Calculations on Hg₆SeTe₅ in P3m1 (+1.2% shear strain between [1-100] and [0001]) with PBEsol yield an energy relative to the unstrained cell of 0.183 meV/atom and a shear stress of 0.145 GPa. With LDA, we obtain for B₂NP in R3m (-1% biaxial strain in the (0001) plane) a volume of 8.4 Å³/atom. Calculations on face-centered cubic platinum with GFN1-xTB (tight binding) yield a volume of 17.3 Å³/atom. Experiment gives Pt (Fm-3m) a volume of 15.09 Å³/atom (diffraction). Calculations on MnCo2Nb2O8 in C2/c with r2SCAN yield a largest spin moment on one atom of 4.520 μB. With LDA, we obtain for In₂GaAlSb₄ in Pmm2 a formation energy of -0.09 eV/atom. Calculations on alpha-LiGaO2 in R-3m (-1.5% uniaxial strain along [0001]) with PBE+D3(BJ) (remark: without LO-TO splitting) yield a highest zone-center phonon of 569 cm-1. Calculations on In₃AsSb₂ in P3m1 with PBE (remark: doubtful: it includes the strain energy of another functional's geometry) yield a formation energy of -0.13 eV/atom. Calculations on a sheet of ZnH2O2 with HSE06@PBE yield a calculated band gap of 4.26 eV. With RPBE, we obtain for a 2D sheet of Zr₄S₅Se₃ (+0.8% biaxial strain in its plane) an electron affinity of 5.13 eV. With PBEsol, we obtain for calcite-type zinc carbonate (+1.5% biaxial strain in the (0001) plane, other dimensions held) a lowest optical phonon at the zone centre (negative if imaginary) of 144.6 cm⁻¹, a mean electronic relative permittivity of 3.486, a long-wavelength refractive index (mean over directions) of 1.867 and a birefringence (extraordinary less ordinary index) of -0.266. Experiment gives unstrained ZnCO3 (R-3c) a refractive index of 1.7. Experiment gives unstrained ZnCO3 (smithsonite, R-3c) a size of the birefringence of 0.225 (at 589 nm). Calculations on calcite-type VBO3 in R-3c (+2.4% biaxial strain in the (0001) plane, other dimensions held) with PBE yield a calculated band gap of 0.00 eV. With r2SCAN, we obtain for PdAu in Pm-3m (on the lattice of PdCu) a bulk modulus of 461 GPa. With MS2, we obtain for cubic perovskite lanthanum chromium oxide (on the lattice of LaVO3) a largest spin moment on one atom of 2.666 μB. As measured, unstrained LaCrO3 (Pnma) has an ordered moment of 2.8 μB (powder, for Cr, neutron diffraction). With AM05, we obtain for ScInN₂ in R3̄m (+0.75% biaxial strain in the (0001) plane) an energy relative to the unstrained cell of 1.699 meV/atom and a mean in-plane stress, positive in tension of 3.061 GPa. With PET-OMAD-S (machine-learned potential), we obtain for Ti₃Pt₂CuAl₆ in Imm2 (+2% biaxial strain in the (010) plane) a volume of 15.1 Å³/atom. With LDA, we obtain for Mo3SiC4 in P-43m (remark: doubtful: it includes the strain energy of another functional's geometry) a formation energy of 0.47 eV/atom. With PBE, we obtain for Cd4HgSe5 in I-4 a lowest optical phonon at the zone centre (negative if imaginary) of 35.71 cm⁻¹. With PBEsol, we obtain for TiSi₂O₆ in C2 a shortest distance from O to its first shell of neighbours of 1.626 Å and a longest distance from O to its first shell of neighbours of 1.807 Å. Calculations on Cd₂SSe in P4/mmm with MACE-MPA-0 (machine-learned potential) yield a lowest optical phonon at the zone centre (negative if imaginary) of 31.32 cm⁻¹. With PET-OMat-S (machine-learned potential), we obtain for Si₄Ge₃Sn in P3m1 a volume of 23.4 Å³/atom. With PBE, we obtain for Nb₂CN in Pmm2 (-2% biaxial strain in the (100) plane) a lattice constant a of 2.887 Å, a lattice constant b of 2.954 Å, a lattice constant c of 5.099 Å, a density of 8.087 g/cm³, a mean distance to the nearest neighbour of 2.225 Å and a shortest distance from N to its first shell of neighbours of 2.231 Å. With MACE-MPA-0 (machine-learned potential), we obtain for rocksalt cadmium telluride in Fm3̄m a bulk modulus of 44 GPa. In experiments on it, the bulk modulus is 68.7 GPa (6-coordinate, high-pressure phase). Calculations on SnSiO4 in F-43m with PBEsol yield a formation energy of -1.99 eV/atom. With PBE, we obtain for In2AlN3 in P3m1 a calculated band gap of 0.30 eV.